{"formula": "α-CsReO4", "sg": "I4_1/amd", "xc": "TPSS", "remark": "doubtful: it includes the strain energy of another functional's geometry", "E_f [eV/atom]": -1.79, "experiment": "CsReO4 (Pnma): formation enthalpy -1104 kJ/mol (evaluated thermochemical data)"}
{"formula": "monoclinic In2Ga3BAs6", "sg": "Pm", "xc": "DFT-PBEsol", "E_f [eV/atom]": -0.10}
{"formula": "monoclinic CdSn5Te2S4", "sg": "C2/m", "xc": "WC", "remark": "doubtful: it includes the strain energy of another functional's geometry", "E_f [eV/atom]": -0.41}
{"formula": "tetragonal Ga4AlP4As", "sg": "I-4m2", "xc": "mBEEF", "remark": "doubtful: it includes the strain energy of another functional's geometry", "E_f [eV/atom]": -0.51}
{"formula": "triclinic Sr6Al3GaAs8", "sg": "P1", "xc": "DFT (r2SCAN)", "E_f [eV/atom]": -1.15}
{"formula": "hexagonal TiCrP", "sg": "P-62m", "xc": "rMS-RPBEl", "E_f [eV/atom]": -0.91}
{"formula": "monoclinic Hf4Zr2CO2", "sg": "C2/m", "xc": "hybrid DFT (HSE06)", "E_f [eV/atom]": -1.42}
{"formula": "Ca2La2Pd2CuAg", "sg": "Cm", "xc": "MS0", "remark": "doubtful: it includes the strain energy of another functional's geometry", "E_f [eV/atom]": -0.51}
{"formula": "monoclinic CuMgP2O7", "sg": "C2/c", "xc": "MACE-MPA-0 (machine-learned potential)", "E_f [eV/atom]": -2.22}
{"formula": "tetragonal Sc8Ru2ZnCu", "sg": "I4/mmm", "xc": "r2SCAN-L", "remark": "doubtful: it includes the strain energy of another functional's geometry", "E_f [eV/atom]": -0.32}
{"formula": "tetragonal Cu2InAlTe4", "sg": "I-42m", "xc": "DFT-PBEsol", "E_f [eV/atom]": -0.25}
{"formula": "monoclinic Ba2CuAgNi2F12", "sg": "C2", "xc": "DFT (LDA)", "remark": "doubtful: it includes the strain energy of another functional's geometry", "E_f [eV/atom]": -2.37}
{"formula": "TiMoSe2Te2", "sg": "C2/m", "xc": "vdW-DF", "remark": "doubtful: it includes the strain energy of another functional's geometry", "E_f [eV/atom]": -0.53}
{"formula": "monoclinic Ba2N6BrCl", "sg": "Pm", "xc": "DFT (LDA)", "remark": "doubtful: it includes the strain energy of another functional's geometry", "E_f [eV/atom]": -1.16}
{"formula": "orthorhombic Ca2GeP2", "sg": "Cmc2_1", "xc": "DFT (r2SCAN)", "E_f [eV/atom]": -0.94}
{"formula": "orthorhombic ZrSe", "sg": "Cmcm", "xc": "mBEEF", "E_f [eV/atom]": -1.31}
{"formula": "cubic B4As3P", "sg": "P-43m", "xc": "DFT-PBEsol", "E_f [eV/atom]": -0.12}
{"formula": "orthorhombic Ga5N3S3", "sg": "Pmm2", "xc": "DFT-PBEsol", "E_f [eV/atom]": -0.55}
{"formula": "Mg2VO4", "sg": "Fd-3m", "xc": "BEEF-vdW", "remark": "doubtful: it includes the strain energy of another functional's geometry", "E_f [eV/atom]": -2.63}
{"formula": "cubic TiRhAs", "sg": "F-43m", "xc": "DFT (LDA)", "remark": "doubtful: it includes the strain energy of another functional's geometry", "E_f [eV/atom]": -0.90}
{"formula": "tetragonal CaTaNbRu3", "sg": "I4/mmm", "xc": "mBEEF", "E_f [eV/atom]": -0.28}
{"formula": "La4Se3S5", "sg": "P1", "xc": "GAM", "E_f [eV/atom]": -1.50}
{"formula": "hexagonal Ba2PdCuP2", "sg": "P-6m2", "xc": "DFT-PBEsol", "E_f [eV/atom]": -0.89}
{"formula": "hexagonal TiNiGe", "sg": "P-62m", "xc": "DFT (LDA)", "remark": "doubtful: it includes the strain energy of another functional's geometry", "E_f [eV/atom]": -0.72}